Calculated properties

Task: estimate the DFT-LDA result for Al1 Li3 Sr1 Te4 (P-43m, No. 215) (under biaxial strain of +2% in the (001) plane, other dimensions fixed).
Answer: effective mass of electrons 0.30 m_0

Q: What does DFT (PBE) give for WNBr (Cmmm)?
A: The mean atomic volume is 16.7 Å3/atom.

Q: What does r2SCAN+rVV10 give for Co1 Fe2 Ni1 (P4/mmm, No. 123) (remark: doubtful: it includes the strain energy of another functional's geometry)?
A: The formation energy per atom is -0.04 eV atom⁻¹.

Task: estimate the HSE06@PBE result for a two-dimensional crystal of Pb2 S1 Se1 (uniaxial strain εyy = -1%, y in-plane and ⊥ shortest lattice vector).
Answer: calculated lowest direct band-gap energy E_dir 1.823 eV

Task: estimate the PBE0@PBE result for Ga1 In2 P3 (Cm, No. 8) (ε_biax = -1.5% in the (001) plane).
Answer: calculated lowest direct band-gap energy E_dir 2.375 eV

Experimentally, ZrAg (P4/nmm) has a volume of 19.85 Å³/atom (diffraction).
Q: What does MEAM (force field) give for B11 ZrAg (P4/nmm)?
A: The mean atomic volume is 20.0 Å3/atom.

Q: What does PW91 give for hexagonal Na₃Bi (P6₃/mmc, No. 194)?
A: The mean atomic volume is 31.8 Å3/atom.

Q: What does PBE+U give for O4 Ti1 V1 (Pmn2₁, No. 31) (under +4.5% shear between [001] and [100])?
A: The net magnetization is 0.17 μB per atom.